Simulation summary

| compound | space group | system | method | remark | result | expt. |
|---|---|---|---|---|---|---|
| beta-lithium arsenate | - | - | HSE06 | - | theoretical band gap Eg 6.51 eV | - |
| PdGeTeO6 | P312 | - | r2SCAN | - | net magnetic moment μ 0.00 μB/atom | - |
| Ti9V2Co2NiC11 | No. 123 | - | r2SCAN | the magnetic order is undecided | net magnetic moment μ 0.17 μB/atom | - |
| copper(II) metaarsenite | No. 135 | - | r2SCAN+U+rVV10 | - | net magnetic moment μ 0.14 μB/atom | net moment = 0.15 μB/atom (at 1.85 K, by SQUID magnetometry, on randomly oriented crystals) |
| CaCu3SnTc3O12 | No. 59 | - | r2SCAN+U | - | E_form -1.70 eV per atom | - |
| WSe5 | P-3 | - | r2SCAN+rVV10 | - | E_form -0.23 eV per atom | - |
| Cu4HfO4 | No. 88 | - | r2SCAN | - | volume per atom 12.0 Å³ per atom | - |
| Na2BaIn4Bi2Sb2 | No. 166 | start: HSE06 | G0W0@HSE06 with spin-orbit coupling | - | class margin from G₀W₀ quasiparticle energies 0.42 eV; E_inv (G0W0, negative for inverted bands) -0.65 eV; persistent inversion energy in the single-shot GW approximation -0.42 eV | - |
| La2YCuO5 | No. 164 | - | r2SCAN | - | net magnetic moment μ 0.00 μB/atom | - |
| thulium(III) sulfide | No. 193 | - | r2SCAN | - | compression modulus 30 GPa | - |
| LaSbTe3 | No. 6 | - | r2SCAN+rVV10 | - | E_form -0.97 eV per atom | - |
| Sc4BN5 | No. 9 | - | r2SCAN | - | volume per atom 10.8 Å³ per atom | - |